Simulation summary

* cubic ZnMn2Te4 (#227), (110) facet, top layer ZnMnTe2, then Te: r2SCAN+rVV10 workfunction 5.11 eV
* orthorhombic Si2(CN2)N2 (#41), cobalt substituting for silicon (Co_Si): r2SCAN with HSE06 band edges (remark: further charges may be stable) zero-phonon line for hole capture in charge state -2 3.21 eV, Franck–Condon relaxation energy on hole trapping by the -2 charge state 0.55 eV, average phonon energy ⟨ħω⟩ for hole trapping at a defect of charge -2 119 meV, lower-bound Huang-Rhys factor for capture of a hole by the defect with charge -2 4.6, classical NMP hole-capture barrier (initial charge state -2) 3.26 eV, luminescence peak if a centre of charge -2 captures a hole radiatively 2.67 eV
* Bi1.833Eu0.167Te3 (R-3m), random alloy: r2SCAN+rVV10 average magnitude of the local Eu spin moment (atomic spheres) 6.62 μ_B
* triclinic Y4Zr3O12 (#2), hydrogen interstitial (H_i): HSE06 (remark: further charges may be stable) (+/-) defect level above the top of the valence band 3.64 eV, (+/-) defect level below the bottom of the conduction band 2.18 eV
* face-centered cubic Pd, (100) facet, top layer Pd, then Pd: r2SCAN workfunction 5.05 eV; vs experimental value: work function = 5.65 eV ((100) face)
* trigonal BaCaMgF6 (#163), (10-12) facet, top layer F, then 2 F, from the bulk band edges: r2SCAN VBM depth below vacuum 8.71 eV
* orthorhombic LaV2O6(IO3) (#57), interstitial lanthanum (La_i): HSE06 (3+/2+) defect level above the top of the valence band 2.45 eV, (3+/2+) defect level below the bottom of the conduction band 1.50 eV
* tetragonal MgIr2O6 (#136), (001) facet, top layer a half layer of MgO2, then IrO2: r2SCAN scalar surface stress ½ Tr f (positive if tensile) 1.5 N/m
* Mg3WO6 (R-3), (11-20) surface, ending in O over 2 Mg, from the bulk band edges: r2SCAN VBM depth below vacuum 6.57 eV
* orthorhombic LaMg4Rh (#51), (001) facet, top layer Rh, then 2 Mg: r2SCAN workfunction 3.66 eV
* monoclinic HfO2 (#14), zirconium substituting for hafnium adjacent to tungsten substituting for hafnium (Zr_Hf–W_Hf): HSE06 metastable (-/2-) defect level above the top of the valence band 5.52 eV, metastable (-/2-) defect level below the bottom of the conduction band 0.16 eV
* rhombohedral Sc3In3ZrSe8 (#166), indium-site vacancy (V_In), in the growth limit that most favours this defect: r2SCAN+rVV10 with HSE06 band edges (remark: Its formation energy is below zero at every Fermi level, so either the crystal takes up this defect in bulk, or a competing phase that would limit it isn't listed) ΔEf(q = 0) with the Fermi energy at the VBM -0.13 eV, ΔEf(q = -1) with the Fermi energy at the VBM -0.12 eV
* Nb8Ru (I4/mmm), (101) surface, ending in 3 Nb over Nb2Ru: r2SCAN scalar surface stress ½ Tr f (positive if tensile) 2.2 N/m
* monoclinic K3VO3S (#11), hydrogen interstitial (H_i), in the growth limit that most favours this defect: r2SCAN with HSE06 band edges defect formation energy at mid-gap 1.06 eV
* orthorhombic TbZn3 (#62), (101) facet, top layer Zn, then Tb: r2SCAN scalar surface stress ½ Tr f (positive if tensile) 0.6 N/m
* monoclinic ScAs3S6 (#11): r2SCAN+rVV10 V/N 21.5 Å^3/atom